In the lab, NaS (R-3m) shows a volume of 26.23 Å³/atom (diffraction). Calculations on sodium disulfide (NaS) [P-1] with GGA-PBEsol yield an atomic volume of 24 Å³/atom. With r2SCAN meta-GGA, we obtain for titanium tritelluride (TiTe3) [P2_1/m] a DOS within ~0.4 eV of E_F of 0.335 states/eV per atom. Calculations on Ta2Au [Fmmm] with HSE06 hybrid DFT yield a softest optical mode frequency at q = 0 (negative if unstable) of 68.73 1/cm. With MACE-MPA-0 (machine-learned potential), we obtain for Co2Ni2AsP [Imma] a formation energy of -0.4 eV atom⁻¹. Calculations on SiCN2 [Pmn2_1] (+3% equibiaxial strain in (001)) with r2SCAN meta-GGA yield a softest optical mode frequency at q = 0 (negative if unstable) of 97.95 1/cm, a direction-averaged optical dielectric constant of 5.204 and a static refractive index n(0) averaged over directions of 2.281. With HSE06 hybrid DFT, we obtain for RbVCl3 [P63/mmc] (on the lattice of CsVCl3) (remark: without LO-TO splitting) a highest phonon wavenumber at q = 0 (without LO–TO splitting) of 317 1/cm. Calculations on Sr2Lu2Cu2Se3S3 [Cm] (+3% axial strain along [010] at fixed cross-section) with r2SCAN meta-GGA yield a mean nearest-neighbor separation of 2.548 Å, a smallest first-neighbour distance of lutetium of 2.685 Å and a longest center-to-vertex distance in the Lu coordination polyhedron of 3.375 Å. With MS0, we obtain for Mg4HgSeTe4 [I-4] a calculated direct gap E_g,dir of 2.208 eV.